| formula | symmetry | case | method | remark | cell volume per atom [A^3/atom] | observed |
|---|---|---|---|---|---|---|
| hexagonal Ti₄AsN₂S | P-6m2 | - | LDA | - | 11.8 | - |
| rhombohedral Ba₂LaRuO₆ | R-3 | -0.75% biaxial strain in the (0001) plane | HSE06 | not the ground state | 15.4 | unstrained Ba2LaRuO6 (P-1): volume = 15.59 Å³/atom (diffraction) |
| orthorhombic ZnS | Pmmn | - | r2SCAN | - | 21.3 | ZnS (4-layer polytype, P63mc): volume = 19.81 Å³/atom (diffraction) |
| CsNaH2 | R3m | - | optB88-vdW | - | 22.4 | - |
| Mg6Al2N | Fm-3m | - | PBEsol | - | 18.0 | - |
| hexagonal TiGe₂C₃ | P6₃mc | - | PBEsol | - | 12.3 | - |
| tetragonal Au₂AgIn | P4/mmm | - | PBEsol | - | 18.2 | - |
| ZrZn5 | Cmmm | - | r2SCAN | - | 15.6 | - |
| BaMgIn3 | I4mm | - | PET-OMAD-S (machine-learned potential) | - | 28.7 | - |
| tetragonal ordered Ti₁.₅Hf₀.₅Cu | P4/mmm | - | HSE06 | - | 16.4 | - |
| orthorhombic Nb₅Ga | Cmmm | - | OFR2 | - | 17.1 | - |
| Ti4RhPd | P4/mmm | - | PBEsol | - | 15.2 | - |
| orthorhombic ordered Ta₂W₀.₅Mo₀.₅ | Amm2 | - | PBEsol | - | 16.8 | - |
| orthorhombic Rh₃Ag | Cmmm | - | LDA | - | 13.9 | - |
| cubic TiPtSi | F-43m | +1% biaxial strain in the (110) plane | PET-MAD-S 1.6 (machine-learned potential) | - | 17.0 | - |
| tetragonal Ti₄Fe | I4/m | at 6 GPa | HSE06 | - | 14.7 | - |
| TiIrBi | F-43m | - | HSE06 | - | 20.2 | - |
| orthorhombic Rb₃CuI₂ | Immm | +1% biaxial strain in the (001) plane | r2SCAN | - | 49.4 | - |
| orthorhombic AgCu₃Al₄ | Cmmm | - | HSE06 | - | 14.4 | - |
| orthorhombic In₃AlAs₃Sb | Pmm2 | at 1.5 GPa | PBEsol | - | 27.4 | - |
| orthorhombic Sc₄Sb₃S | Cmmm | - | r2SCAN | - | 23.5 | - |
| tetragonal Mg₂NiAg | P4/mmm | - | rSCAN | - | 15.8 | - |
| Si7C | P-4m2 | -1.6% biaxial strain in the (110) plane | r2SCAN | - | 17.0 | - |
| tetragonal Au₄BC | P4/mmm | - | HISS | - | 14.8 | - |